Simulation summary

## NZP-type calcium zirconium phosphate
r2SCAN results
computed band-gap energy: 4.98 eV

## BaPbMg3F10 (C2/m)
r2SCAN results
shear modulus G: 36 GPa
elastic modulus: 93 GPa

## Cs2KFeF6 (Fm-3m), (111) surface
r2SCAN results
surface energy: 0.38 J m⁻²

## orthorhombic Pd3P4S2 (Pbca)
r2SCAN+rVV10 results
enthalpy of formation: -0.49 eV per atom

## tetragonal magnesium antimonide (I-42d), temperature: 900, bands: hse06, carriers: holes, doping: 19
strained cells' stresses (r2SCAN) results
longitudinal modulus C_L as entered in AMSET: 70 GPa

## tetragonal gadolinium oxybromide (P4/nmm)
r2SCAN+rVV10 results
enthalpy of formation: -3.22 eV per atom

## rhombohedral TiTaN3 (titanium tantalum nitride) (R-3)
r2SCAN results
enthalpy of formation: -1.33 eV per atom

## 2H-AuAlO2 (P63/mmc)
r2SCAN+rVV10 results
density ρ: 9.63 g/cm³
E_compound − E_competing phases: 19 meV per atom
E_coh: 5.44 eV per atom

## wurtzite MgO (P63mc)
r2SCAN, for one domain at 0 K results
absolute value of the piezoelectric charge constant d_33 along the c axis: 42.1 pC/N

## Li2HfPt2Au (P4/mmm), (001) surface
r2SCAN results
work function: 4.00 eV

## monoclinic AgCd2GaSe2S2 (Cm)
r2SCAN+rVV10 results
net magnetic moment μ: 0.00 μB/atom

## hexagonal Cu5Si3 (copper silicide) (P63/mcm), (10-12) facet
r2SCAN results
remark: perhaps lowered by a distortion
surface energy: 0.50 J m⁻²

## monoclinic V2Mo3O14 (vanadium molybdenum oxide) (C2)
r2SCAN+rVV10 results
shear modulus G: 21 GPa
elastic modulus: 53 GPa

## monoclinic CaVO3 (calcium vanadium oxide) (P21/c)
r2SCAN+U results
compression modulus: 190 GPa

## π-tin selenide, temperature: 300
r2SCAN results
lattice thermal conductivity along the c axis at 300 K (BTE, r2SCAN): 0.57 W/m-K
experiment: SnSe (Pnma): thermal conductivity = 1.7 W/(m K) (along c, 300 K, PPMS thermal transport option and laser flash)

## cubic Zr8Ir5Ag3Sn6Sb2 (I-43m)
HSEsol results
atomic volume: 21.1 Å^3/atom